Calculated properties

MnFeCo$_6$ (#38) by DFT (r2SCAN) => ΔH$_f$ -0.1 eV atom⁻¹
Cs$_2$Mo$_3$O$_{10}$ (#15) by DFT (r2SCAN) => ΔH$_f$ -2.2 eV atom⁻¹ [expt.: formation enthalpy = -3075 kJ/mol (monoclinic, powder, 298.15 K, solution calorimetry)]
Sr9Bi3N2 (P4/mmm) by r2SCAN+rVV10 => ΔH$_f$ -0.9 eV atom⁻¹
TiOF (#59) by rev-vdW-DF2 => ΔH$_f$ -3.2 eV atom⁻¹
ordered MgTe$_{0.8}$S$_{0.2}$ (#82) by r2SCAN+rVV10 => ΔH$_f$ -1.1 eV atom⁻¹
L12 Fe3Ni (Pm-3m) by DFT (r2SCAN) => ΔH$_f$ 0.0 eV atom⁻¹
SnAs$_4$S$_7$ (#164) by HSE06+D3 => ΔH$_f$ -0.1 eV atom⁻¹
LiV$_3$O$_8$ (#11) by r2SCAN+rVV10 => ΔH$_f$ -2.5 eV atom⁻¹